Calculated properties

## La2NCl3 [Ibam, no. 72], +0.5% equibiaxial strain in (001)
DFT-PBEsol results
lattice parameter a: 6.855 Å
cell parameter along the b axis: 13.76 Å
c-axis lattice parameter: 6.054 Å
calculated density: 4.631 g/cm3
⟨dNN⟩: 2.625 Å
shortest center-to-vertex distance in the Cl coordination polyhedron: 2.879 Å
measured: La2NCl3 (Ibam): a = 13.758, b = 6.922, c = 6.185 Å (on the paper's own axes)

## CdMn3Te4 [P-3m1], +3% uniaxial strain along [11-20]
DFT-PBE results
remark: not the ground state
lattice parameter a: 4.241 Å
c-axis lattice parameter: 12.56 Å
calculated density: 6.559 g/cm3
⟨dNN⟩: 2.869 Å
shortest center-to-vertex distance in the Mn coordination polyhedron: 2.829 Å
longest Mn–neighbour distance in the first coordination sphere: 2.936 Å

## SrZrO3 [Pnma], -1% uniaxial strain along [010]
DFT-r2SCAN results
lattice parameter a: 5.856 Å
cell parameter along the b axis: 8.136 Å
c-axis lattice parameter: 5.818 Å
calculated density: 5.436 g/cm3
⟨dNN⟩: 2.180 Å
shortest center-to-vertex distance in the Sr coordination polyhedron: 2.516 Å
measured: SrZrO3 (Pnma): a = 5.804, b = 8.213, c = 5.808 Å (powder X-ray diffraction, on the paper's own axes); unstrained SrZrO3 (Pnma): density 5.48 g/cm³

## BiAs2SbSe3Te3, nanosheet
DFT-PBEsol results
lattice parameter a: 4.024 Å
cell parameter along the b axis: 7.046 Å
⟨dNN⟩: 2.741 Å
thickness d from the bottommost to the topmost atom: 7.059 Å